Computed values

When B2 AuMg (biaxial ε_∥ = +0.75%, (001) plane) is calculated with HSE06 hybrid DFT (remark: doubtful: the k-mesh, or the interpolation on it, may be too coarse), the volume is 17.8 Å³/atom. In the lab, unstrained AuMg (Pm-3m) shows a volume of 17.31 Å³/atom (diffraction). We ran r²SCAN+D3(BJ)-ATM on the gallium aluminum selenide GaAlSe₃ (No. 9) and found that its volume is 24.9 Å³/atom. When Ga₂NSb (No. 26) (-2.4% strain applied along the [100] axis) is calculated with HSE06 hybrid DFT, the volume is 18.5 Å³/atom. We ran PET-OMAD-S (machine-learned potential) on InGa₃As₂Sb₂ (No. 38) (pressurized to 4 GPa) and found that its volume is 25.3 Å³/atom. We ran rVV10 on the vanadium titanium tungsten sulfide V₂TiWS₈ (No. 25) and found that its volume is 18.5 Å³/atom. We ran HSE06 hybrid DFT on intermetallic Sc₂AuIn (No. 123) (pressurized to 1 GPa) and found that its volume is 20.8 Å³/atom. When alpha-quartz SiO₂ (No. 154) (pressurized to 4.5 GPa) is calculated with non-SCC DFTB (tight binding), the volume is 10.9 Å³/atom. Experiment gives SiO2 (P3221) at ambient pressure a volume of 13.03 Å³/atom (diffraction). When the gold indium antimonide AuInSb (No. 129) is calculated with rSCAN, the volume is 25.1 Å³/atom. When intermetallic YAu (No. 63) is calculated with r2SCAN meta-GGA, the volume is 23.8 Å³/atom. Experiment gives YAu (Pm-3m) a volume of 22.54 Å³/atom (diffraction). We ran r2SCAN meta-GGA on Ca2N2S (C2/c) and found that its volume is 17.4 Å³/atom. When ordered HgSe₀.₄Te₀.₆ (No. 160) (+0.75% strain applied along the [11̄00] axis) is calculated with r2SCAN meta-GGA, the volume is 33.1 Å³/atom. When intermetallic Cu₃Sn (No. 71) is calculated with SevenNet-0 (machine-learned potential), the volume is 14.4 Å³/atom. As measured, Cu3Sn (Cmcm) has a volume of 14.29 Å³/atom (293 K, diffraction). When Sr₂GeSe₃ (No. 164) is calculated with MS0, the volume is 28.5 Å³/atom. When the magnesium indium aluminum oxide MgInAlO₄ (No. 160) (-1% strain applied along the [0001] axis) is calculated with DFT (PBEsol), the volume is 11.1 Å³/atom. When MgY2Ag (P4/mmm) is calculated with DFT-LDA, the volume is 23.5 Å³/atom. We ran r2SCAN meta-GGA on Mg3BN3 (P4/mmm) (+1% uniaxial strain along [001]) and found that its volume is 10.7 Å³/atom. When unstrained Mg3BN3 (P63/mmc) is measured, the volume is 12.46 Å³/atom (diffraction). We ran DFT (PBEsol) on W₂Ti₂GeSi₇ (No. 99) and found that its volume is 13.8 Å³/atom. When CaRhN (P42/mmc) is calculated with DFT-LDA, the volume is 15.0 Å³/atom. When LuSeF (No. 63) is calculated with r2SCAN meta-GGA, the volume is 20.5 Å³/atom. When Hf₂TiSSe₅ (No. 8) (pressurized to 1.5 GPa) is calculated with optB88-vdW, the volume is 23.3 Å³/atom. We ran r2SCAN meta-GGA on the silver antimonide AgSb (No. 38) and found that its volume is 23.9 Å³/atom. We ran SG4 on Sr₃Ga₃Ge₂SbO₁₄ (No. 150) and found that its volume is 13.5 Å³/atom. We ran r²SCAN+D3(BJ) on SrBi2O4 (R-3m) (+4.5% uniaxial strain along [11-20]) (remark: doubtful: this method may have relaxed the cell to another structure than the given one) and found that its volume is 18.7 Å³/atom. When the aluminum tungsten oxide Al₂WO₆ (No. 162) (pressurized to 7.5 GPa) is calculated with r2SCAN meta-GGA, the volume is 9.1 Å³/atom. We ran r2SCAN meta-GGA on B20 CoSi and found that its volume is 10.5 Å³/atom. When intermetallic Zr₆Ti₄CuAg (No. 139) is calculated with SCAN+rVV10, the volume is 19.5 Å³/atom. We ran sX-LDA on Xe (No. 194) (pressurized to 3 GPa) and found that its volume is 40.8 Å³/atom. We ran r2SCAN meta-GGA on intermetallic Sr₂Ag (No. 58) (pressurized to 1 GPa) and found that its volume is 41.5 Å³/atom. We ran DFT-LDA on Hg₂SbI₂ (No. 2) and found that its volume is 33.1 Å³/atom. We ran PET-OMat-S (machine-learned potential) on HgMoO4 (C2/c) (+2.4% uniaxial strain along [100]) and found that its volume is 14.7 Å³/atom. Experiment gives unstrained HgMoO4 (C2/c) a volume of 13.58 Å³/atom (diffraction). When intermetallic Ti₄MoIr₃ (No. 123) is calculated with SevenNet-l3i5 (machine-learned potential), the volume is 15.4 Å³/atom. When the rubidium cesium oxide RbCsO (No. 216) is calculated with HSE06 hybrid DFT, the volume is 28.6 Å³/atom.